According to HSE06, Nb3As2Se5 (space group I4mm) has a formation energy from the elements of -0.81 eV/atom. According to r2SCAN+rVV10, MnCl₃ (space group C2/c, no. 15) has a highest magnetic moment on any atom of 3.68 μ_B, a magnetisation μ0M of 0.55 T and an energy of the lowest non-ferromagnetic order relative to the ferromagnetic state of 10 meV per magnetic atom. At the linear response in PBEsol level, CaOsB (space group P4/nmm) shows a dimensionless e-ph coupling constant of 0.41. According to r2SCAN+rVV10, SbOCl (space group Pnma, no. 62) has a volume of 22.9 Å³ per atom. Experiment gives SbOCl (P21/c) a volume of 22.66 Å³/atom (diffraction).